Computed values

Calculations on BaCaCdAsBi(100) surface (Cmc21) (9.1 Å thick film) with DFT-r2SCAN yield a calculated E_gap of 0.9 eV.
With DFT-HSE06, we obtain for Ti2WCu4Al(010) surface (P21/m) (6.7 Å thick film) (remark: doubtful: it includes the strain energy of another functional's geometry) a surface energy γ of 2.0 J/m².
Calculations on ZrGeO4 (zirconium germanate) (C2/c) with DFT (LDA) yield a calculated widest band gap in the vicinity of the Fermi level of 3.847 eV and a calculated energy gap between occupied and unoccupied states of 3.847 eV.
Calculations on a neutral Y_i center in Y2ZrO5 (C2/c) (relative to the pure elements, supercell of 32 atoms) with DFT-PBEsol yield a formation energy E_f of 3.2 eV.
Experimentally, CuAlS2 (I-42d) has a = 5.323, c = 10.44 Å (chalcopyrite, 298 K). With DFT-HSE06, we obtain for chalcopyrite copper aluminum sulfide a lattice constant a of 5.330 Å and a c of 10.46 Å.
Calculations on a Pb_Mo center in TaMo2 (I4/mmm) (substituted fraction x = 1/18) with DFT-r2SCAN yield a lattice constant a of 3.210 Å, a c of 9.674 Å, a mean distance between the dopant and its 8 nearest neighbours of 2.850 Å and a relative change in mean atomic volume of 1.801 %.
With DFT-HSE06, we obtain for copper(II) molybdate-III(010) surface (9.7 Å thick film) (remark: not the ground state; doubtful: two programs disagree under PBEsol) a net spin moment of 0.2 Bohr magnetons per atom.
With PET-OMat-S (machine-learned potential), we obtain for LaYCu2 (Fm-3m) a compression modulus of 60 GPa.
With DFT-r2SCAN, we obtain for FeIr4Zn (P4/mmm) (remark: not the ground state; doubtful) a compression modulus of 255 GPa.
With DFT-HSE06, we obtain for SrCuGaSi2(100) surface (I-4m2) (8.5 Å thick film) a density of states N(E) averaged over approximately EF ± 0.2 eV of 0.349 states/eV per atom.
With DFT-PBEsol, we obtain for Cs4ZnCd3As4 (I-42m) a compression modulus of 21 GPa.
Calculations on MgNi3(0001) surface (P63/mmc) (6.2 Å thick film) with DFT-HSE06 (remark: doubtful) yield a net spin moment of 0.6 Bohr magnetons per atom.
With SOGGA, we obtain for BaSrPt2Te2 (Imm2) a θD from elastic constants of 200.6 K.
With DFT (LDA), we obtain for C substituting for B in CaPt3B (P-6m2) (1 in 6) a density of states N(E) averaged over approximately EF ± 0.4 eV of 0.257 states/eV per atom.
In the lab, In0.25Ga0.75N (alloy, wurtzite, P63mc) shows a band gap of 2.71 eV (film, spectroscopic ellipsometry). With r2SCAN+rVV10, we obtain for InGa3N4 (I-42m) a calculated E_gap of 1.4 eV.
With DFT-HSE06, we obtain for a N_O center in NiTeO2 (R-3m) (substituted fraction x = 1/16) a maximum local spin moment of 1.735 μB.